Calculated properties

gallium nitride (GaN), (0001)-plane biaxial strain: -2% | HSE06+D3(BJ) | theoretical smallest direct gap 3.084 eV; vs measured: unstrained GaN (2H, P63mc): band gap 3.5 eV (2 K, gap at Gamma)
orthorhombic Ag3Se2TaTe2 in Cmm2 | HSE03 | theoretical smallest direct gap 2.296 eV
trigonal CdSeTeZn in P3m1 | HSE06+D3(BJ) | theoretical smallest direct gap 1.555 eV
tetragonal CdLa2Se4 in I-42d | HSE06 | theoretical smallest direct gap 1.931 eV
monoclinic ordered In0.75Al0.25As in Pm | HSE06@PBE | theoretical smallest direct gap 0.808 eV
monoclinic AuCl4Sc in C2/m | mBJ | theoretical smallest direct gap 1.461 eV
monoclinic ordered Ge0.5Si0.5O2 in P21 | revPBE+D3 | theoretical smallest direct gap 4.351 eV
monoclinic NbS8ScSr4 in C2/m | PBE | theoretical smallest direct gap 0.272 eV
rhombohedral ordered Ge0.25Si0.75 in R3m, (0001)-plane biaxial strain: -1.5% | GW (G₀W₀@PBE) | theoretical smallest direct gap 1.898 eV
cubic ordered Sn0.5Ge2.5N4 in F-43m, -0.8% [001] uniaxial strain | GLLB-SC | theoretical smallest direct gap 2.462 eV
orthorhombic BaO6PbSn2 in Amm2 | GW (G₀W₀@PBE) | theoretical smallest direct gap 3.090 eV
rhombohedral BBe2F2O3Rb in R32, with the lattice vectors of KBe2BO3F2 | HSE06@PBE | theoretical smallest direct gap 8.299 eV; vs measured: unstrained BBe2F2O3Rb (R32): optical gap 8.18 eV (UV absorption edge)
HfZrO4 in P-4m2, -1.6% biaxial strain in the (001) plane | GW (G₀W₀@LDA) | theoretical smallest direct gap 6.261 eV
trigonal Al3AsPSb in P3m1, with the lattice vectors of Ga3PAsSb | PBEsol | theoretical smallest direct gap 0.678 eV
cubic AlLi3SrTe4 in P-43m, (001)-plane biaxial strain: -1% | HSEsol | theoretical smallest direct gap 2.156 eV
orthorhombic Cs2Se3 in Cmc21 | HSE06@PBE | theoretical smallest direct gap 1.552 eV
La2LuAlO6 in R-3 | LDA | theoretical smallest direct gap 4.193 eV
trigonal carbon dioxide (CO2) in P3121 | PBEsol+D3 | theoretical smallest direct gap 6.183 eV
tetragonal AlBN2 in P-4m2, (001)-plane biaxial strain: -3.6% | GW (G₀W₀@PBEsol) | theoretical smallest direct gap 5.035 eV
tetragonal Ba2O6SnTi in P4/mmm | revPBE | theoretical smallest direct gap 2.142 eV
orthorhombic ZnSnN2 in Pna21 | LDA | theoretical smallest direct gap 0.387 eV
orthorhombic Hf2O8TiZr in C222 | r2SCAN+D3(BJ) | theoretical smallest direct gap 3.444 eV
SnGeO4 in Cmmm | LDA | theoretical smallest direct gap 0.914 eV
Ba3ZrSn2O9 in P4/mmm, -0.5% uniaxial strain along [001] | rev-vdW-DF2 | theoretical smallest direct gap 1.764 eV
thortveitite-type indium germanate, +2.4% [001] uniaxial strain | HSEsol | theoretical smallest direct gap 3.639 eV; vs measured: unstrained In2Ge2O7 (C2/m): band gap 4.43 eV
trigonal ordered Ga0.75Al0.25N in P3m1, [0001] axis strained by -2.25%, remaining dimensions unchanged | PBE | theoretical smallest direct gap 2.338 eV; vs measured: Ga0.75Al0.25N (alloy, P63mc): band gap 3.95 eV (film, 106 nm, 300 K, spectroscopic ellipsometry)
rhombohedral Li9NP2 in R-3m, (10-10)-plane biaxial strain: +3% | GW (G₀W₀@PBEsol) | theoretical smallest direct gap 2.026 eV
BeCl2 in P-3m1, +1.6% uniaxial strain along [1-100] | r2SCAN+rVV10 | theoretical smallest direct gap 6.899 eV
tetragonal Al4As2PSb in P-42m | mBJ | theoretical smallest direct gap 1.324 eV
monoclinic AlCs2GaS4 in C2, (001)-plane biaxial strain: +1.2% | rev-vdW-DF2 | theoretical smallest direct gap 2.988 eV
NaYS2 in R-3m | r²SCAN | theoretical smallest direct gap 3.520 eV
orthorhombic Ga2InP3 in Imm2, external pressure of 2 GPa | HSE06@PBE | theoretical smallest direct gap 2.292 eV